Simulation summary

* (SOCl2)2(Cl2) (P-1): r2SCAN+D4 calculated least direct gap 3.32 eV
* MgPdAg (P-3m1): r2SCAN meta-GGA formation energy -0.4 eV/atom
* potassium cuprate(III) (Cmcm): r2SCAN+rVV10 volume 17 Å³/atom [experiment: volume = 17.39 Å³/atom (diffraction)]
* EuInAlS4 (Ama2): r2SCAN+U, with Eu²⁺ and U = 5 eV position of the lowest empty 4f level by r2SCAN+U 11.1 eV, position of the highest filled 4f level by r2SCAN+U 0.6 eV